Calculated properties

Ti2S3Se, sheet, uniaxial ε = +1% along the shortest lattice translation | revPBE | conduction band minimum below the vacuum level: 5.71 eV
Sn2Pb3Si3 (#6) | PBE | N(E) within ~0.2 eV of E_F: 0.415 states/eV per atom
Sr2InSbN4 (#12), ε_biax = +0.75% in the (001) plane | PBE | ΔE vs. the undeformed cell: 1.003 meV atom⁻¹ | mean in-plane normal stress in the tension-positive convention: 1.516 GPa
cobalt dichloride, sheet | RPBE (remark: without LO-TO splitting) | highest phonon wavenumber at q = 0 (without LO–TO splitting): 235 1/cm
GeSi4 (#160), +2% [0001] uniaxial strain | Tersoff (force field) | ΔE vs. the undeformed cell: 4.179 meV atom⁻¹ | uniaxial normal stress (compression negative): 3.256 GPa
germanium carbide (#194) | LDA | ΔH_f: 0.98 eV/atom
SrPd2Sb2 (#139), under an applied pressure of 8 GPa | PBEsol | N(E) within ~0.2 eV of E_F: 0.343 states/eV per atom
PbTe2O5 (#14) | MACE-MPA-0 (machine-learned potential) | ΔH_f: -1.25 eV/atom
Mn2Pd3Ag3 (#107) | PBE | a-axis lattice constant: 3.997 Å | lattice constant c: 16.10 Å | density: 9.717 g/cc | average distance from each atom to its closest neighbor: 2.769 Å | minimum first-shell distance around Mn: 2.718 Å | distance from Mn to its farthest first-shell neighbor: 2.980 Å
FeB-type titanium monosilicide (#62) | PBEsol | a-axis lattice constant: 6.459 Å | unit-cell edge length b: 3.624 Å | lattice constant c: 4.967 Å | density: 4.339 g/cc | average distance from each atom to its closest neighbor: 2.469 Å; vs experimental value: a = 6.55, b = 3.64, c = 4.99 Å (published cell of synthetic TiSi, on the paper's own axes), density = 4.24 g/cm³ (orthorhombic)
indium(II) telluride (#225), under an applied pressure of 3 GPa | PBE | volume: 29.1 Å³/atom; vs experimental value: InTe (Fm-3m) at ambient pressure: volume = 29.22 Å³/atom (diffraction)
PtNiCu2 (#160), ε_biax = +1% in the (10-10) plane | PBEsol | N(E) within ~0.2 eV of E_F: 0.878 states/eV per atom | mean Fermi velocity ⟨v_F⟩: 3.545 10⁵ m/s | degree of spin polarisation around E_F: -45.66 % | largest on-site spin moment: 0.379 μ_B | ΔE vs. the undeformed cell: 2.542 meV atom⁻¹ | mean in-plane normal stress in the tension-positive convention: 3.376 GPa